Calculated properties

Q: What does HISS give for In₂NiAg₃ (Pm, No. 6) (remark: doubtful: it relaxed to a cell whose proportions differ from the given one's by over 8%)?
A: The theoretical energy gap is 0.00 eV.

Q: What does optB88-vdW give for MgNiP (P-6m2)?
A: The theoretical energy gap is 0.00 eV.

Task: estimate the HISS result for ordered Cd₀.₄Zn₀.₆S₀.₂Te₀.₈ (R3m, No. 160).
Answer: theoretical energy gap 1.40 eV

Task: estimate the HSE06 result for MgZn3S2Se2 (Fmm2) (on the lattice of MgCd3S2Se2).
Answer: theoretical energy gap 2.22 eV

Task: estimate the HSE06 result for BaMg3O4 (Pm-3m).
Answer: theoretical energy gap 1.61 eV

Task: estimate the HSE06 result for Lu2Sc2InN5 (R3m).
Answer: theoretical energy gap 1.47 eV

Task: estimate the LC-ωPBE result for LuSb2O4Cl (P4/mmm) (+0.8% biaxial strain in the (100) plane).
Answer: theoretical energy gap 6.40 eV

Q: What does r2SCAN+rVV10 give for Al₆AgCuNb₄ (C2/m, No. 12)?
A: The theoretical energy gap is 0.00 eV.

Task: estimate the RS-DDH result for RbZnAlBr6 (P312).
Answer: theoretical energy gap 5.96 eV

Q: What does HSE06 give for Ti5MoN6 (P-3m1)?
A: The theoretical energy gap is 0.00 eV.

Q: What does HISS+SOC give for WRu3N4 (P3m1) (on the lattice of WMo3N4)?
A: The theoretical energy gap is 0.00 eV.

Task: estimate the LC-ωPBE result for Hf2GePtS8 (C2/m).
Answer: theoretical energy gap 5.94 eV

Task: estimate the DD-PBE0 result for elemental nitrogen (P6₃/mmc, No. 194) (1.5 GPa).
Answer: theoretical energy gap 13.33 eV
Experiment gives N2 (Pa-3) an optical gap of 8.5 eV (film, 6 K, VUV absorption).

Q: What does HSE06 give for IrPd₇ (Fm3̄m, No. 225)?
A: The theoretical energy gap is 0.00 eV.

Task: estimate the r2SCAN+SOC result for CaMn2Bi2 (P-3m1) (remark: not the ground state).
Answer: theoretical energy gap 0.00 eV

Task: estimate the WC result for HgCu₂SiSeS₂Te (Cm, No. 8) (-0.5% strain applied along the [100] axis).
Answer: theoretical energy gap 0.26 eV

Q: What does HSE06 give for Ni₂PtPd (P4/mmm, No. 123) (lattice fixed to that of FePtNi₂)?
A: The theoretical energy gap is 0.00 eV.

Task: estimate the HSE06 result for Hg₃SeTe₂ (Imm2, No. 44) (lattice fixed to that of Cd₃SeTe₂).
Answer: theoretical energy gap 0.00 eV

Q: What does TASK give for Mg3HgO4 (R-3m)?
A: The theoretical energy gap is 1.94 eV.

Q: What does LDA give for In₃Sc₂LaN₆ (P3m1, No. 156)?
A: The theoretical energy gap is 0.63 eV.

Task: estimate the PBEsol result for zinc tantalate (Imm2, No. 44).
Answer: theoretical energy gap 2.94 eV
Experiment gives ZnTa2O6 (Pbcn) a band gap of 4.36 eV.

Task: estimate the HSE06 result for ordered Ba₀.₇₅Sr₀.₂₅O (Cmmm, No. 65).
Answer: theoretical energy gap 3.39 eV

Q: What does HSEsol give for AuPd₃Fe₂ (P4/mmm, No. 123)?
A: The theoretical energy gap is 0.00 eV.

Task: estimate the LDA result for Ga₂MnCr₃ (P4mm, No. 99).
Answer: theoretical energy gap 0.00 eV